Computed values

C14H14Cl2N2O4Pt in C2/c, at 1.5 GPa; r2SCAN+D3(BJ); volume 10 Å³ per atom [measured: C14H14Cl2N2O4Pt (C2/c) at ambient pressure: volume 10.99 Å³/atom (150 K, diffraction)]
CuF6InLi2 in No. 146; SevenNet-0 (machine-learned potential); volume 12 Å³ per atom
MoNi3 in No. 166; GGA-PBEsol; volume 12 Å³ per atom [measured: MoNi3 (Pmmn): volume 11.90 Å³/atom (diffraction)]
IrO6Sc3 in No. 148, +0.5% isotropic strain within the (0001) plane; GGA-PBEsol; volume 12 Å³ per atom